PtNiSi4 (R-3m) by PET-OMat-S (machine-learned potential) => volume 14.9 A^3/atom
4H-SiC, +2.4% uniaxial strain along [1-100] by r²SCAN (remark: doubtful: the result may have an error that comes from the set-up or the analysis) => me* 0.34 m₀; vs measured: unstrained SiC (4H, P63mc): electron mass = 0.36 m_e (300 K)
Li4AuCuSb2 (R3m), +3% biaxial strain in the (0001) plane by PET-OMat-S (machine-learned potential) => volume 17.8 A^3/atom
rutile GeO2 (P42/mnm), -1.6% uniaxial strain along [100] by WC => volume 9.6 A^3/atom; vs measured: unstrained GeO2 (P42/mnm): volume = 9.26 Å³/atom (diffraction)